First-principles data

In4Sn3 [R-3m] by r2SCAN -> density 7.21 g/cm³, cohesive energy 2.65 eV/atom, states at Fermi level 0.48 per eV per atom
KAg3Au2 [P6/mmm], spin-orbit: if heavy by Ziman's formula (on r2SCAN's electron-phonon coupling, with PBEsol's spin-orbit correction) -> rise of the phonon-limited resistivity with temperature at 300 K in r2SCAN, with any correction for spin-orbit coupling 0.340 % per K
rhombohedral Sb [R-3m], (01-15) surface by r2SCAN+rVV10 -> surface energy 0.43 J/m²
SnTe2S8O18F6 [P-1] by G0W0 from r2SCAN, before the exciton -> calculated band gap by G0W0, before the exciton 3.90 eV
Ba2BiCdO6 [Fm-3m] by r2SCAN+rVV10 -> spin polarisation of the current, negative for the minority spin 0.00 %, root-mean-square Fermi velocity 4.10 10⁵ m/s, lowest plasma frequency of any direction 2.85 eV, resistivity times mean free path 25.5 10⁻¹⁶ Ω m², resistivity times mean free path, along the best axis 25.5 10⁻¹⁶ Ω m², resistivity times mean free path, along the worst axis 25.5 10⁻¹⁶ Ω m²
Cd2SeS(01-15) surface [R3m] by r2SCAN (remark: may be polar) -> surface energy 0.57 J/m²
karrooite (magnesium dititanate) by r2SCAN, of the electrons alone, at long wavelengths -> birefringence 0.134, refractive index 2.167 [experiment: refractive index = 2.11 (at 589 nm, least principal value)]
hafnium molybdate [R-3] by HSE06 -> calculated band gap 5.22 eV
LiTiCoSi [F-43m], temperature: 900, bands: hse06, carriers: holes, doping: 19 by AMSET without the carriers' screening of phonons (r2SCAN's bands fitted to HSE06's, with spin-orbit coupling) -> Seebeck coefficient with 10¹⁹ holes per cm³ at 900 K by AMSET 662 μV/K, peak power factor with holes at 900 K by AMSET 79.6 μW/(cm K²), peak power factor with holes at 900 K by AMSET along the best axis 79.6 μW/(cm K²), ratio of the best axis's peak power factor with holes at 900 K by AMSET to the worst axis's at that doping 1.0, peak figure of merit with holes at 900 K for an assumed lattice 2.72
Tl2SeS [Fmmm] by AMSET (on HSE06's bands) -> mobility of electrons in the photodiode 59.2 cm²/(V s), mobility of holes in the photodiode 26.8 cm²/(V s)
Sc3TiB8 [Fmmm] by r2SCAN -> resistivity at 300 K of a square wire 8 nm wide in r2SCAN, with any correction for spin-orbit coupling 22.9 μΩ cm, Drude lifetime of the electrons at 300 K in r2SCAN, with any correction for spin-orbit coupling 20.9 fs, phonon-limited resistivity at 77 K by Ziman's formula in r2SCAN, with any correction for spin-orbit coupling 0.27 μΩ cm, plasma energy in r2SCAN, with any correction for spin-orbit coupling 4.82 eV, rise of the phonon-limited resistivity with temperature at 300 K 0.555 % per K, ratio of the highest to the lowest resistivity by direction in r2SCAN, with any correction for spin-orbit coupling 1.15
zinc blende aluminium nitride, temperature: 300, grain: 20 by Boltzmann equation in r2SCAN -> mean lattice thermal conductivity at 300 K by the Boltzmann equation in r2SCAN 312.79 W/(m K), lattice thermal conductivity in its worst direction at 300 K by the Boltzmann equation in r2SCAN 312.79 W/(m K), ratio of the best direction's lattice thermal conductivity to the worst's at 300 K by the Boltzmann equation in r2SCAN 1.00, mean width of the phonons, as a share of their frequency, at 300 K by the Boltzmann equation in r2SCAN 0.18 %, share of the lattice thermal conductivity that is tunnelling between modes at 300 K by the Boltzmann equation in r2SCAN 0.56 %, mean lattice thermal conductivity in r2SCAN at 300 K in grains of 20 nm 39.7 W/(m K) [experiment: AlN (hexagonal, P63mc): thermal conductivity = 285 W/(m K)]
stannic pyrophosphate [P212121] by HSE06 -> calculated least direct gap 5.69 eV, density 3.48 g/cm³, energy above competing phases 38 meV/atom
BiSiS3 [R-3] by optB86b-vdW -> formation energy -0.52 eV per atom
HgAs2 [P-3m1] by AMSET without the carriers' screening of phonons (r2SCAN's bands fitted to HSE06's, with spin-orbit coupling) -> Seebeck coefficient with 10¹⁹ electrons per cm³ at 900 K by AMSET -418 μV/K
PtTe3 [Ia-3d] by r2SCAN+rVV10 -> volume 25.7 Å³ per atom
TaOBr3 [P21/m] by the Bethe-Salpeter equation for an X-ray absorption spectrum (on r2SCAN's bands) -> cross-section at the first peak of the O K edge by the Bethe-Salpeter equation 3.64 Mb
Li3Zn2Sn4(10-11) surface [P63/mmc] by r2SCAN (remark: perhaps lowered by a distortion) -> surface energy 0.42 J/m²
NaIn2N2 [R-3m] by r2SCAN+rVV10 -> bulk modulus 73 GPa
Be2GeSiN4 [Pmc21] by HSE06 -> calculated least direct gap 5.88 eV, calculated band gap with spin-orbit coupling 5.88 eV, density 4.18 g/cm³, energy above competing phases 11 meV/atom
Mg4ZrN4 [P-1], (111) surface by r2SCAN -> surface energy 1.42 J/m²
niobium(IV) oxide [Pnma] by r2SCAN -> largest atomic moment 0.46 μB, magnetisation 0.31 T, size of the spin polarisation at Fermi level 100 %, lead of parallel spins over the best other order 13 meV per magnetic atom
Li2BiSbO6 [R3] by HSE06 -> calculated band gap 3.30 eV
ScZrTe3 [Imm2], start: r²SCAN by G0W0 from r2SCAN -> lifetime of electrons at 2 eV by G0W0 2.2 fs, inelastic mean free path of electrons at 2 eV by G0W0 0.5 nm, lifetime of holes at 2 eV by G0W0 10.8 fs, inelastic mean free path of holes at 2 eV by G0W0 3.6 nm, inelastic mean free path of electrons at 5 eV by G0W0 1.0 nm
Ba2Sr2AsPH2(20-1) surface [P21] by r2SCAN+rVV10 -> surface energy 0.66 J/m²
Zr9S2 [P21/c] by r2SCAN -> shear modulus 39 GPa, Young's modulus 105 GPa
Na2NiO2 [I4/mmm] by r2SCAN+U -> largest atomic moment 1.40 μB, magnetisation 0.00 T, lead of parallel spins over the best other order -19 meV per magnetic atom
InGaF6 [Pn-3], carriers: electrons by HSE06 -> least vertical distance from the electrons' band to the next, near its edge, in HSE06 2.37 eV, least vertical distance from the electrons' band to the next, near its edge, in HSE06, up to 5 eV 2.37 eV
Cs2SbBr6 [Fm-3m] by r2SCAN+rVV10 -> shear modulus 9 GPa, Young's modulus 22 GPa
lithium zinc niobate [Imma] by r2SCANh -> volume 10.9 Å³ per atom [experiment: LiZnNbO4 (P4122): volume = 11.07 Å³/atom (293 K, diffraction)]
K2FeGeO4 [C2221] by HSE06 -> highest vibration at Γ, without the longitudinal shift, in HSE06 801 cm⁻¹, strength of the strongest infrared line in HSE06 660 km/mol per formula unit, strength per volume of all the infrared lines in HSE06 31.51 km/mol per Å³, share of the strongest infrared line in the strength of all, in HSE06 16 %, frequency of the strongest infrared line in HSE06 707 cm⁻¹
Pt7I8Br6 [P1] by HSE06 -> calculated band gap 0.32 eV